tetragonal Ta$_2$ZrVN$_4$ (P4mm, no. 99) by MACE-MPA-0 (machine-learned potential) (remark: not the ground state) => atomic volume 11 A^3/atom
CaAg3Al2 (Cmmm) by vdW-DF2 => formation enthalpy -0.3 eV/atom
tetragonal AlPtNiZn (I$\bar{4}$m2, no. 119) by PBEsol => atomic volume 13 A^3/atom
monoclinic Sr$_2$LuSbO$_6$ (C2/m, no. 12), with the lattice vectors of Sr$_2$LuBiO$_6$ by PBEsol => computed energy band gap 3.1 eV
RbLi2CuS2 (I4/mmm) by DD-r²SCANH => computed energy band gap 4.9 eV
cubic Ca$_2$Ta$_2$O$_7$ (Fd$\bar{3}$m, no. 227), under 5 GPa pressure by PET-OMat-S (machine-learned potential) => atomic volume 13 A^3/atom; vs lab value: Ca2Ta2O7 (Fd-3m) at ambient pressure: volume 12.67 Å³/atom (diffraction)
Hf2H4SeS3 (Cm) by r²SCAN+D3(BJ) => atomic volume 20 A^3/atom
CdSnSe (P3m1) by LDA => elastic-constant Debye temperature T$_D$ 200.5 K
orthorhombic MgZnLa$_4$N$_4$ (Cmmm, no. 65) by WC => DOS near E$_F$ (about ±0.4 eV) 0.339 states/eV per atom
Sc2Co3Ga (R-3m), at 5 GPa by CHGNet 0.3.0 (machine-learned potential) (remark: without LO-TO splitting) => highest Γ-point phonon frequency 283 1/cm
trigonal Y$_2$ZrRh$_3$ (P$\bar{3}$m1, no. 164) by LDA => DOS near E$_F$ (about ±0.2 eV) 0.658 states/eV per atom
monoclinic Sc$_4$GeSe$_2$P (P2/m, no. 10) by MACE-MPA-0 (machine-learned potential) => VRH shear modulus G 55.00 GPa, Hill-averaged Young's modulus 131.4 GPa, VRH Poisson's ratio 0.195, polycrystalline longitudinal sound velocity 5.660 km s⁻¹, polycrystalline transverse sound velocity 3.486 km s⁻¹, elastic-constant Debye temperature T$_D$ 420.2 K